When YPtMg [P-62m] is calculated with WC, the formation energy is -0.94 eV/atom.
We ran LDA on cesium sodium yttrium chloride [I4/mmm] and found that its volume is 28.1 Å³/atom. Experiment gives Cs2NaYCl6 (Fm-3m) a volume of 30.97 Å³/atom (diffraction).
We ran PBEsol on a two-dimensional crystal of lead chloride (both in-plane lattice constants changed by +4.5%) and found that its ionization potential is 7.17 eV.
We ran r²SCAN on a two-dimensional crystal of Re2SSe3 (remark: doubtful) and found that its work function is 4.28 eV.
We ran PET-OMat-S (machine-learned potential) on In4BP3As2 [R3m] and found that its elastic constant C11 is 64.70 GPa, its elastic constant C12 is 65.52 GPa, its elastic constant C13 is 35.99 GPa, its elastic constant C33 is 131.7 GPa and its elastic constant C44 is 26.18 GPa.
We ran SevenNet-l3i5 (machine-learned potential) on MnSi2 [Fm-3m] and found that its volume is 14.0 Å³/atom.
We ran optB88-vdW on NbSiC2 [P63mc] and found that its density of states within about 0.4 eV of the Fermi level is 0.408 states/eV per atom.
We ran PBE on a sheet of BiSb3Se3Te3 (-1.2% biaxial strain in its plane) and found that its hole mass (harmonic mean over directions) is 0.223 m_e.
When SrC2N2S2 [C2/c] is calculated with PET-OMAD-S (machine-learned potential), the volume is 18.6 Å³/atom. As measured, it has a volume of 19.12 Å³/atom (diffraction).
We ran HSE06 on a two-dimensional crystal of mercuric bromide and found that its ionization potential is 7.77 eV.
We ran LAK on CoPdGeSi [P4mm] and found that its density of states within about 0.2 eV of the Fermi level is 0.530 states/eV per atom and its mean Fermi velocity is 3.554 10⁵ m/s.
When tausonite (strontium titanate) (applied [110]–[001] shear of +2.25%) is calculated with r²SCAN (remark: without LO-TO splitting), the highest zone-center phonon is 554 cm-1. Measurements on unstrained SrTiO3 (cubic perovskite, Pm-3m) find a highest zone-centre phonon of 546.1 cm⁻¹ (single crystal, 300 K, FTIR reflectivity).